{"compound": "IrVO4", "space_group": "I41md", "method": "r2SCAN", "mean atomic volume [Å3/atom]": 10}
{"compound": "triclinic PbBi2MgO8", "space_group": "P-1", "method": "r2SCAN", "mean atomic volume [Å3/atom]": 13}
{"compound": "monoclinic zinc zirconate", "space_group": "Pc", "method": "r2SCAN", "mean atomic volume [Å3/atom]": 12}
{"compound": "trigonal InMoO", "space_group": "P-3", "method": "r2SCAN", "mean atomic volume [Å3/atom]": 17}
{"compound": "Fe2TiGa", "space_group": "Fm-3m", "method": "r2SCAN+rVV10", "mean atomic volume [Å3/atom]": 13, "measured": "volume 12.54 Å³/atom (diffraction)"}
{"compound": "hexagonal Ni16OS15", "space_group": "P-6m2", "method": "r2SCAN", "mean atomic volume [Å3/atom]": 14}
{"compound": "hexagonal sodium iodide", "space_group": "P63/mmc", "method": "r2SCAN", "mean atomic volume [Å3/atom]": 34, "measured": "NaI (Fm-3m): volume 33.90 Å³/atom (diffraction)"}
{"compound": "triclinic barium hexafluoroantimonate", "space_group": "P-1", "method": "r2SCAN+rVV10", "mean atomic volume [Å3/atom]": 14}